{"formula": "CsRbAgSb", "sg": "P2₁/m", "xc": "PBEsol", "remark": "doubtful", "mean clamped-ion dielectric constant": 7.125, "orientationally averaged refractive index in the long-wavelength limit": 2.669}
{"formula": "GaAl₃P₃Sb", "sg": "Amm2", "xc": "HSE06", "calculated energy band gap [eV]": 1.01}
{"formula": "Al₂SiTe", "sg": "I4̄2d", "xc": "PBE0", "remark": "without LO-TO splitting", "top zone-centre optical mode [cm^-1]": 477}
{"formula": "AgZn₂InO₄", "sg": "I4̄2m", "xc": "BEEF-vdW", "frequency of the lowest Γ-point optical mode (negative values denote imaginary frequencies) [cm^-1]": 57.91}
{"formula": "beryllium telluride", "sg": "R3̄m", "xc": "HSE12", "calculated energy band gap [eV]": 2.77, "experiment": "BeTe (zincblende, F-43m): band gap = 2.7 eV"}
{"formula": "Al₃BNP₃", "sg": "Cm", "xc": "LDA", "calculated energy band gap [eV]": 0.16}
{"formula": "NbVAu₂", "sg": "P4/mmm", "case": "(110)-plane biaxial strain: +1.5%", "xc": "r2SCAN", "remark": "without LO-TO splitting", "top zone-centre optical mode [cm^-1]": 195}
{"formula": "TiBr3", "sg": "R-3", "xc": "PET-OMat-S (machine-learned potential)", "remark": "doubtful: it includes the strain energy of another functional's geometry", "formation energy from the elements [eV atom⁻¹]": -1.38, "experiment": "formation enthalpy = -131.5 kcal/mol (BiI3 type, 298 K)"}
{"formula": "Lu₃AuO₆", "sg": "P1̄", "xc": "PBEsol", "average electron effective mass [m_0]": 1.64}
{"formula": "Sr₅Mg", "sg": "P6̄m2", "xc": "r2SCAN+SOC", "formation energy from the elements [eV atom⁻¹]": 0.06}
{"formula": "CuAu-ordered copper gallium sulfide", "xc": "B3PW91", "mean atomic volume [A^3/atom]": 19.0, "experiment": "CuGaS2 (I-42d): volume = 18.72 Å³/atom (diffraction)"}
{"formula": "RhPt₃Zn₄", "sg": "P4/mmm", "case": "+4.5% shear, axes [100] and [001]", "xc": "r2SCAN", "average nearest-neighbor distance ⟨dNN⟩ [Å]": 2.559, "min. Zn–1NN distance [Å]": 2.551, "longest Zn bond length in the first coordination shell [Å]": 3.087}
{"formula": "Fe₇Al₂", "sg": "P3̄m1", "case": "P = 6 GPa", "xc": "r2SCAN", "N(E) within ~0.2 eV of EF [states/eV per atom]": 0.489, "spin polarization around the Fermi energy [%]": -36.32, "largest local spin magnetic moment μ_spin [Bohr magnetons]": 2.595}
{"formula": "Ta₆GeSi₂", "sg": "P6̄2m", "xc": "TM", "mean atomic volume [A^3/atom]": 16.3}
{"formula": "Sc2PSe", "sg": "C2/m", "xc": "LDA", "N(E) within ~0.4 eV of EF [states/eV per atom]": 0.364}
{"formula": "Zr₄Nb₄AlGa₃", "sg": "Amm2", "xc": "PBEsol", "remark": "doubtful: the cell and its end members may not have kept one structure", "excess enthalpy over a mechanical mixture of I4/mmm ZrNbGa and I4/mmm ZrNbAl [meV per atom]": 0.935}
{"formula": "1T-tantalum disulfide", "case": "+3.6% axial strain in the [112̄0] direction", "xc": "LDA", "mean atomic volume [A^3/atom]": 18.4, "experiment": "unstrained TaS2 (Fmm2): volume = 35.06 Å³/atom (diffraction)"}
{"formula": "TaNbPd", "sg": "P4/nmm", "xc": "PBEsol", "calculated energy band gap [eV]": 0.00}
{"formula": "LaMn2Ga2", "sg": "I4/mmm", "xc": "PBEsol", "remark": "not the ground state; without LO-TO splitting", "top zone-centre optical mode [cm^-1]": 246}
{"formula": "SrMgAg₂Ga₂", "sg": "P3̄m1", "xc": "r2SCAN", "mean atomic volume [A^3/atom]": 21.9}
{"formula": "infinite-layer SrCuO₂", "xc": "optPBE-vdW", "N(E) within ~0.2 eV of EF [states/eV per atom]": 0.193, "Fermi-surface average of vF [10⁵ m/s]": 6.381}
{"formula": "RbHgScF₆", "sg": "P312", "xc": "N12", "remark": "doubtful", "hole effective mass (harmonic mean over directions) [m_0]": 7.130}
{"formula": "silver indium sulfide", "sg": "P3m1", "xc": "PBEsol", "C33 [GPa]": 147.6, "C44 [GPa]": 10.60, "Hill-averaged Poisson ratio": 0.389, "longitudinal acoustic velocity (polycrystalline average) [km/s]": 4.174, "transverse acoustic velocity vT in polycrystalline form [km/s]": 1.778, "θD from elastic constants [K]": 216.8, "experiment": "AgInS2 (chalcopyrite, I-42d): Debye temperature = 201 K"}
{"formula": "B1 indium nitride", "case": "+0.5% axial strain in the [111] direction", "xc": "GFN1-xTB (tight binding)", "frequency of the lowest Γ-point optical mode (negative values denote imaginary frequencies) [cm^-1]": 255.1}
{"formula": "Sn₂SiGe₅", "sg": "Cm", "xc": "r2SCAN", "formation energy from the elements [eV atom⁻¹]": 0.05}
{"formula": "Rb2AuBr3Cl", "sg": "Amm2", "xc": "PBEsol", "θD from elastic constants [K]": 122.6}
{"formula": "SiGe", "sg": "P3m1", "xc": "PBEsol", "formation energy from the elements [eV atom⁻¹]": 0.02}
{"formula": "RbK₃Zn₂As₂H₂", "sg": "Pm", "case": "uniaxially strained by -3.6% along [001], zero transverse strain", "xc": "mBJ", "calculated energy band gap [eV]": 2.92}
{"formula": "Zr₃Pt₄P₄", "sg": "I4̄2m", "xc": "PBEsol", "K0 [GPa]": 133}
{"formula": "Na₂Ca₂PAs", "sg": "P4mm", "xc": "LDA", "remark": "doubtful", "hole effective mass (harmonic mean over directions) [m_0]": 3.187}
{"formula": "MgYZn₂In", "sg": "I4̄m2", "xc": "OFR2", "N(E) within ~0.2 eV of EF [states/eV per atom]": 0.446}
{"formula": "chalcopyrite CuBSe2", "sg": "I-42d", "xc": "PBEsol", "calculated direct gap Eg,dir [eV]": 1.356}